First-principles data

According to ωB97X, Ba₃ZnP₂O [P4/mmm] has a theoretical smallest direct gap of 5.705 eV.
At the GGA-PBEsol level, TiSSe [I2₁2₁2₁] (+2% uniaxial strain along [010]) shows an a of 5.480 Å, a b of 5.614 Å, a unit-cell parameter c of 10.09 Å, a volumetric mass density of 3.401 g/cm^3, an average distance from each atom to its closest neighbor of 2.303 Å and a min. Ti–1NN distance of 2.261 Å.
According to OFR2, ZrCuSi [P6₃/mmc] has a formation energy of -0.65 eV per atom.
According to PET-OMAD-S (machine-learned potential), Hf₁₁Ru [Immm] has a VRH shear modulus G of 30.27 GPa, a Hill-averaged Young's modulus of 82.63 GPa, a Poisson's ratio (Hill) of 0.365, a longitudinal acoustic velocity (polycrystalline average) of 3.213 km/s, a speed of sound (shear waves, polycrystal) of 1.482 km/s and a Debye temperature (elastic) of 181.0 K.
At the r²SCAN level, La₄ScGa₃O₁₂ [P1̄] shows a Debye temperature (elastic) of 516.1 K.
At the HSE06+D3(BJ) level, GeH₃BrClF [Pnma] shows a theoretical smallest direct gap of 4.043 eV and a reciprocal of the direction-averaged inverse hole effective mass of 2.696 m_0.
At the GGA-PBEsol level, Au₃Cu [Pmmn] shows an atomic volume of 15.7 A^3/atom. Measurements on Au3Cu (Pm-3m) find a volume of 15.76 Å³/atom (diffraction).
At the r²SCAN level, CeLuK₂F₈ [P4/mmm] (remark: doubtful: it includes the strain energy of another functional's geometry) shows a formation energy of -3.88 eV per atom.
According to r²SCAN, Fe2AlB2 [Cmmm] (+3.6% shear strain between [100] and [001]) (remark: doubtful) has an energy relative to the unstrained structure of 6.722 meV/atom and a shearing stress of 6.595 GPa.
According to N12, Nb6GaBi [Pm-3] has an atomic volume of 17.9 A^3/atom.
According to DFT-LDA, AlCoAg₁₄ [Cmmm] has a magnetization M of 0.11 μ_B/atom.
At the r²SCAN level, LaZr₂Ru₂ [I4/mmm] shows a formation energy of -0.37 eV per atom.
According to SevenNet-0 (machine-learned potential), YLuK₂F₈ [P4/mmm] has a VRH shear modulus G of 34.33 GPa, a Hill-averaged Young's modulus of 87.51 GPa, an elastic constant C11 of 138.0 GPa, an elastic constant C12 of 52.62 GPa, an elastic constant C13 of 28.57 GPa and an elastic constant C33 of 100.6 GPa.
At the GGA-PBEsol level, nickel titanate (NiTiO₃) [Pnma] shows an atomic volume of 9.6 A^3/atom. In experiments on NiTiO3 (R-3), the volume is 10.08 Å³/atom (diffraction).
According to r²SCAN, Ag₂CdSiSTe₃ [P1] (P1 order with 67% unlike pairs) has an atomic volume of 29.0 A^3/atom.
At the GGA-PBEsol level, PbNbS₃ [Pm3̄m] shows a formation energy of -0.63 eV per atom.